{"formula": "LaRh2AsP", "sg": "No. 107", "xc": "LDA", "volume [A^3/atom]": 17.4}
{"formula": "scandium tantalate", "sg": "No. 119", "xc": "vdW-DF-cx", "calculated VBM–CBM gap [eV]": 2.68}
{"formula": "Sr2ZnTe2F2", "sg": "No. 115", "xc": "PBEsol", "volume [A^3/atom]": 23.3}
{"formula": "GeGa2O4", "sg": "No. 40", "case": "(010) biaxial strain, ε = -1%", "xc": "r2SCAN", "E(ε) − E(0) [meV atom⁻¹]": 1.354, "average in-plane stress (tensile positive) [GPa]": -1.482}
{"formula": "Ta4WRu", "sg": "P4/mmm", "xc": "PBEsol", "D(E) averaged from about 0.2 eV below to about 0.2 eV above EF [states/eV per atom]": 0.503, "polycrystalline shear modulus in the Voigt-Reuss-Hill approximation [GPa]": 87.22, "Hill-averaged Young's modulus [GPa]": 234.3, "C11 [GPa]": 367.2, "C12 [GPa]": 218.0, "C13 [GPa]": 178.5}
{"formula": "WVC2", "sg": "No. 157", "xc": "HSE06", "C33 [GPa]": 680.1, "C44 [GPa]": 125.5, "polycrystalline Poisson's ratio ν (Hill average)": 0.297, "polycrystalline longitudinal sound velocity [km s⁻¹]": 7.001, "vt (polycrystal) [km s⁻¹]": 3.764, "θD from the mean sound velocity [K]": 575.3}
{"formula": "erbium dialuminide", "sg": "No. 191", "xc": "PET-OMat-S (machine-learned potential)", "C44 [GPa]": 73.29, "polycrystalline Poisson's ratio ν (Hill average)": 0.197, "polycrystalline longitudinal sound velocity [km s⁻¹]": 5.107, "vt (polycrystal) [km s⁻¹]": 3.136, "θD from the mean sound velocity [K]": 377.2}
{"formula": "PbGe3O8", "sg": "No. 10", "xc": "PET-MAD-S 1.6 (machine-learned potential)", "polycrystalline shear modulus in the Voigt-Reuss-Hill approximation [GPa]": 104.1, "Hill-averaged Young's modulus [GPa]": 267.4, "polycrystalline Poisson's ratio ν (Hill average)": 0.285, "polycrystalline longitudinal sound velocity [km s⁻¹]": 6.866, "vt (polycrystal) [km s⁻¹]": 3.767, "θD from the mean sound velocity [K]": 572.1}
{"formula": "K2SeI4", "sg": "No. 139", "xc": "SevenNet-0 (machine-learned potential)", "volume [A^3/atom]": 45.4}
{"formula": "potassium azide", "sg": "No. 166", "case": "[1-100]–[11-20] shear strain: +4.5%", "measured": "unstrained KN3 (I4/mcm): static permittivity = 6.9", "xc": "r2SCAN+D3(BJ)-ATM", "low-frequency dielectric constant": 4.1}
{"formula": "lutetium stannate", "sg": "No. 12", "xc": "SCAN+rVV10", "volume [A^3/atom]": 15.3}
{"formula": "Pb2MgS2Se", "sg": "No. 164", "xc": "PET-OMAD-S (machine-learned potential)", "C44 [GPa]": 44.19, "polycrystalline Poisson's ratio ν (Hill average)": 0.277, "polycrystalline longitudinal sound velocity [km s⁻¹]": 3.789, "vt (polycrystal) [km s⁻¹]": 2.103, "θD from the mean sound velocity [K]": 243.0}
{"formula": "low cristobalite (silica)", "measured": "shear modulus = 39.1 GPa (α-cristobalite, 298 K, Voigt-Reuss-Hill average), Young's modulus = 65 GPa (low cristobalite, 296 K), C11 = 59.4 GPa (Brillouin scattering), C12 = 3.8 GPa (Brillouin scattering), C13 = -4.4 GPa (Brillouin scattering)", "xc": "r2SCAN", "polycrystalline shear modulus in the Voigt-Reuss-Hill approximation [GPa]": 42.23, "Hill-averaged Young's modulus [GPa]": 63.85, "C11 [GPa]": 56.31, "C12 [GPa]": 5.44, "C13 [GPa]": -9.28}
{"formula": "Ba3Sr3S2Se4", "sg": "No. 5", "xc": "r2SCAN", "density [g cm⁻³]": 4.478, "average nearest-neighbor distance [Å]": 3.139, "unit-cell edge length a [Å]": 7.824, "lattice parameter b [Å]": 13.57, "c [Å]": 7.820, "lattice angle β of the conventional cell [°]": 109.5}
{"formula": "Ta2MnFeRu4", "sg": "No. 139", "xc": "PBEsol", "D(E) averaged from about 0.2 eV below to about 0.2 eV above EF [states/eV per atom]": 0.879, "DOS spin polarization near EF [%]": -6.61, "highest spin moment of any atom [μ_B]": 3.265}
{"formula": "ClBr", "sg": "P21/c", "xc": "rVV10", "volume [A^3/atom]": 29.7}
{"formula": "BaZn2O3", "sg": "No. 71", "xc": "r2SCAN+D3(BJ)", "remark": "doubtful: it includes the strain energy of another functional's geometry", "formation enthalpy [eV per atom]": -2.10}
{"formula": "TaV5C3", "sg": "R3", "xc": "PET-MAD-S 1.6 (machine-learned potential)", "bulk modulus B [GPa]": 215}
{"formula": "Mg2SeTe", "sg": "No. 123", "xc": "LAK", "volume [A^3/atom]": 24.1}
{"formula": "AuGaSSe", "sg": "No. 160", "xc": "rVV10", "min. optical phonon freq. at Γ (imag. as negative) [1/cm]": 18.67}
{"formula": "Mg4Hg2Se4TeS", "sg": "Cm", "xc": "PET-MAD-S 1.6 (machine-learned potential)", "remark": "without LO-TO splitting", "maximum zone-center phonon frequency (no LO-TO splitting) [1/cm]": 335}
{"formula": "HfTiIr4Zn2", "sg": "No. 123", "xc": "PBEsol", "remark": "doubtful", "phonon contribution to the basal-plane electrical resistivity at 300 K [μΩ cm]": 13.36, "phonon-limited resistivity along the c axis at 300 K [μΩ cm]": 10.92, "electron-phonon interaction constant lambda": 0.045, "conduction-electron mean free path at 300 K [nm]": 59.07}
{"formula": "ZnPt", "sg": "No. 221", "xc": "r2SCAN", "remark": "doubtful", "Fermi velocity averaged over the Fermi surface [10⁵ m/s]": 5.767}
{"formula": "CoPt2Ni", "sg": "No. 10", "case": "+2.4% (001) biaxial strain, out-of-plane dimension fixed", "xc": "PBEsol", "total magnetic moment per atom [μB/atom]": 0.81}
{"formula": "ZnSb2Se", "sg": "No. 160", "xc": "PBEsol+D3", "bulk modulus B [GPa]": 48}
{"formula": "GaAl3PAs3", "sg": "Amm2", "case": "-1.5% biaxial strain in the (001) plane", "xc": "PBEsol", "E(ε) − E(0) [meV atom⁻¹]": 3.737, "average in-plane stress (tensile positive) [GPa]": -1.794}
{"formula": "TiSiO4", "sg": "I-4m2", "xc": "PBEsol", "remark": "doubtful", "directional harmonic mean hole mass ⟨1/mh*⟩⁻¹ [m0]": 1.624}
{"formula": "K2Na2TiTe4", "sg": "No. 21", "case": "(100) biaxial strain, ε = +2%", "xc": "r2SCAN", "E(ε) − E(0) [meV atom⁻¹]": 1.430, "average in-plane stress (tensile positive) [GPa]": 0.277}
{"formula": "Ba2YPdO6", "sg": "No. 225", "xc": "MACE-MPA-0 (machine-learned potential)", "remark": "without LO-TO splitting", "maximum zone-center phonon frequency (no LO-TO splitting) [1/cm]": 628}
{"formula": "Sc2CoAl8", "sg": "No. 123", "xc": "OFR2", "formation enthalpy [eV per atom]": -0.49}
{"formula": "SrCa3Ag6Al2", "sg": "No. 160", "xc": "PET-MAD-S 1.6 (machine-learned potential)", "formation enthalpy [eV per atom]": -0.27}
{"formula": "Pd4Ag3Au", "sg": "No. 166", "xc": "PBEsol", "vt (polycrystal) [km s⁻¹]": 2.102, "θD from the mean sound velocity [K]": 281.9}